Calculated properties

Formula, Symmetry, System, Method, Remark, Result, lab value
beta-Zn2V2O7, -, -, DFT (PBE), -, hole effective mass (harmonic mean over directions) 1.887 m₀, -
RuPtGeSi, "P21, no. 4", +3% isotropic strain within the (010) plane, revPBE, -, calculated electronic band gap 0.00 eV, -
PdAuSn8, "C222, no. 21", -, DFT-LDA, -, volume 23.6 Å3/atom, -
ZrTiO4, "I-4m2, no. 119", -, DFT (r2SCAN), -, calculated electronic band gap 2.59 eV, "ZrTiO4 (alloy, Pbcn): band gap 3.65 eV (diffuse reflectance at room temperature)"
GeSi3O8, "P2/m, no. 10", -, rev-vdW-DF2, -, hole effective mass (harmonic mean over directions) 1.299 m₀, -
FeCoPtNi, "Pmmm, no. 47", +1.6% isotropic strain within the (001) plane, DFT (PBE), -, volume 12.6 Å3/atom, -
MnP-type PdSi, -, +3% isotropic strain within the (010) plane, DFT (PBEsol), -, a-axis lattice constant 5.710 Å; unit-cell parameter b 3.272 Å; unit cell dimension c 6.270 Å; D_calc 7.625 g/cm3; mean nearest-neighbour distance 2.459 Å; shortest Pd–neighbor distance in the first coordination shell 2.459 Å, "PdSi (Pnma): a = 5.65, b = 3.4, c = 6.15 Å (powder, X-ray diffraction, on the paper's own axes); unstrained PdSi (MnP type, Pnma): density 7.693 g/cm³ (X-ray density)"
SnHgSeTe, "P4/mmm, no. 123", -, PET-OMAD-S (machine-learned potential), without LO-TO splitting, ω_max(Γ) 145 1/cm, -
ScGaAl2N4, "Cm, no. 8", -, DFT (PBE), -, volume 12.0 Å3/atom, -
AgHg, "P213, no. 198", -, revTPSS, -, mean density of states in a window of roughly ±0.2 eV centred on EF 0.273 states/eV per atom, -
Sn2Ge2SeTe3, "Cm, no. 8", -1.6% axial strain in the [001] direction, AM05, doubtful, hole effective mass (harmonic mean over directions) 0.135 m₀, -
ScAlO3, "R3m, no. 160", -, DFT-LDA, doubtful: it includes the strain energy of another functional's geometry, formation energy per atom -3.26 eV atom⁻¹, -
SrFeCO2, "P4/mmm, no. 123", +2.4% isotropic strain within the (100) plane, DFT (PBE), -, mean density of states in a window of roughly ±0.2 eV centred on EF 0.413 states/eV per atom; spin polarisation in the vicinity of the Fermi level -10.97 %; largest local magnetic moment (spin contribution) 2.177 μB, -
Nb3ZrO8, I-42m, -, DFT (PBEsol), -, D_calc 6.510 g/cm3; mean nearest-neighbour distance 2.013 Å; a-axis lattice constant 5.011 Å; unit cell dimension c 10.12 Å; mean distance d_avg of the 4 nearest atoms from the Nb site 2.011 Å, -
B2 NiAl, Pm-3m, -2.4% uniaxial strain along [001], DFT (r2SCAN), -, volume 11.7 Å3/atom, unstrained NiAl (Pm-3m): volume 11.96 Å³/atom (diffraction)
HfZr2N3, "C2/m, no. 12", "C2/m-ordered, unlike-pair fraction 44%", DFT (PBEsol), -, volume 11.6 Å3/atom, -
Ni3Ag3Al2, Pmm2, "+2% biaxial strain in the (001) plane, other dimensions held", PET-OMat-S (machine-learned potential), -, strain energy 9.535 meV/atom; mean in-plane stress σ∥ (positive = tensile) 5.107 GPa, -
orthorhombic GeS, Pnma, -, rev-vdW-DF2, -, hole effective mass (harmonic mean over directions) 0.526 m₀, "hole mass 1.59 m_e (orthorhombic layered, along b, 77 K, ARPES)"
WVS2Se2, "P3m1, no. 156", -, PBE+rVV10L, -, mean density of states in a window of roughly ±0.2 eV centred on EF 0.250 states/eV per atom; spin polarisation in the vicinity of the Fermi level -42.86 %; largest local magnetic moment (spin contribution) 0.768 μB, -
RbCOF3, P21/c, -, DFT (r2SCAN), -, Debye temperature ΘD from the average sound velocity 190.8 K, -
CoCu, "P-6m2, no. 187", -, PW91, -, magnetization M 0.83 μ_B/atom, -
half-Heusler LiAuSb, -, +1.5% axial strain in the [110] direction, DFT (r2SCAN), -, volume 21.6 Å3/atom, -
In2GaAlN4, "Cm, no. 8", +0.75% axial strain in the [100] direction, DFT (PBE), -, a-axis lattice constant 12.45 Å; unit-cell parameter b 3.356 Å; unit cell dimension c 5.868 Å; D_calc 5.865 g/cm3; mean nearest-neighbour distance 1.991 Å; shortest N–neighbor distance in the first coordination shell 1.935 Å, -
Pb2SnTiO6, P4/mmm, -, DFT (r2SCAN), doubtful: it includes the strain energy of another functional's geometry, formation energy per atom -2.11 eV atom⁻¹, -
VNbS4, "P2/m, no. 10", -, DFT (r2SCAN), -, magnetization M 0.27 μ_B/atom, -
ScPb2TaO6, Amm2, -, MACE-MPA-0 (machine-learned potential), -, lowest optical phonon frequency at Γ (imaginary shown as negative) 38.97 1/cm, -
orthorhombic PtSi, -, "(001)-plane biaxial strain: +2%, cell clamped out of plane", SevenNet-0 (machine-learned potential), -, strain energy 9.148 meV/atom; mean in-plane stress σ∥ (positive = tensile) 4.170 GPa, -
LaAgO3, "R-3c, no. 167", relaxed from R3c, revPBE, doubtful, mean density of states in a window of roughly ±0.2 eV centred on EF 0.251 states/eV per atom, -
In3Ga2P5, R3m, -, DFT-LDA, -, hole effective mass (harmonic mean over directions) 0.139 m₀, -
Sr2TiVO6, "P4/mmm, no. 123", -, DFT (PBE), -, mean density of states in a window of roughly ±0.2 eV centred on EF 0.228 states/eV per atom; spin polarisation in the vicinity of the Fermi level 59.84 %; largest local magnetic moment (spin contribution) 0.829 μB, -
wurtzite AlAs, "P63mc, no. 186", -, GFN1-xTB (tight binding), -, C44 22.04 GPa, -
HfAuAl, F-43m, -, DFT (r2SCAN), without LO-TO splitting, ω_max(Γ) 258 1/cm, -